DFT results

compound  space group  functional  volume [Å³ per atom]  lab value
monoclinic C4H4ILiO5  P21/c  r2SCAN+rVV10  12.1  volume = 12.97 Å³/atom (295 K, diffraction)
tetragonal Al1 H8 N4 Rb1  P4/n  r2SCAN+rVV10  9.2  volume = 10.55 Å³/atom (diffraction)
rhombohedral C4 Mg3 O12 Pb1  R32  r²SCAN  10.6  -
monoclinic Cs3 La1 Tb2 Te6  C2/m  r2SCAN+rVV10  40.3  -
L21 Mn2TiAl  -  r²SCAN  13.4  -
PaSeSBr  P3m1  r2SCAN+rVV10  29.2  -
monoclinic Li3 Np2 Se6 Y1  C2/m  r²SCAN  24.2  -
tetragonal Co1 Ni6 Rh1  P4/mmm  r²SCAN  11.1  -
C3H19NNa2O12P2  P-1  r2SCAN+rVV10  8.2  volume = 8.58 Å³/atom (293 K, diffraction)
orthorhombic Ir3 Rh3 V2  Pmmm  r²SCAN  13.6  -
NiCo2S4  P4122  r²SCAN  15.1  -
tetragonal Cu2 Mg3 Zn1  P4/mmm  r²SCAN  15.9  -
Cs2AgP2O7  Cc  r²SCAN  19.7  -
Ba3CdGe2O8  P-3m1  r²SCAN  15.9  -
rhombohedral K4 Np1 O8 Pu3  R-3m  r2SCAN+U  17.5  -
tetragonal Pt9 Sb1 Zr2  P4/mmm  r²SCAN  16.4  -